First-principles data

- TlBiHfTiO6 in R3m: r²SCAN formation enthalpy -2.51 eV/atom
- MgO$_{3}$Sn$_{2}$ in #62: r²SCAN formation enthalpy -1.84 eV/atom
- Cd3FeSe4 in Pmm2: r²SCAN formation enthalpy -0.63 eV/atom
- HoYRu₂B₄ in Pmc2₁: r²SCAN formation enthalpy -0.67 eV/atom
- MgGaAlSiN4 in I-4: r²SCAN formation enthalpy -1.22 eV/atom
- Bi$_{3}$Ni$_{4}$ in #63: r2SCAN+rVV10 formation enthalpy 0.09 eV/atom
- Ga$_{2}$O$_{10}$Pd$_{7}$ in #44, no spin: r²SCAN formation enthalpy -0.94 eV/atom
- LaSc(BO3)2 in R-3: HSE formation enthalpy -3.19 eV/atom
- Sb$_{3}$Se$_{6}$Y in #6: r²SCAN formation enthalpy -0.74 eV/atom
- ordered LiGa$_{1.5}$Al$_{0.5}$AsTe$_{2}$ in #115: r2SCAN+rVV10 formation enthalpy -0.63 eV/atom
- B$_{4}$LiN$_{2}$Sc$_{2}$V in #166: r²SCAN formation enthalpy -0.88 eV/atom
- 2H-MoSe$_{2}$: r2SCAN+rVV10 formation enthalpy -0.76 eV/atom [measured: formation enthalpy = -234.2 kJ/mol (powder, 298.15 K, fluorine-combustion calorimetry)]
- Al2O in Fm-3m: r²SCAN formation enthalpy 0.28 eV/atom
- O$_{5}$Rb$_{3}$Re in #13: r2SCAN0 formation enthalpy -1.85 eV/atom
- YBiTe3 in R-3m: r2SCAN+rVV10 formation enthalpy -0.94 eV/atom
- B2 VRu in Pm-3m: GGA-PBEsol formation enthalpy -0.21 eV/atom